Computed values

DFT (LDA) predicts that BaAl2ZrO6 [P4/mmm] has a mean electron mass of 0.61 m_e.

r2SCAN+rVV10 predicts that Ba2BiTaO6 [Pmm2] has a theoretical band gap of 2.1 eV. In experiments on Ba2BiTaO6 (R-3), the band gap is 3.2 eV (film, 40 nm, optical absorption).